LaIr2B2 (Fddd): calculated and measured properties

Debye temperature
- calculated, r2SCAN: 304 K
- experiment: 274 K (ceramic, calorimetric, specific heat)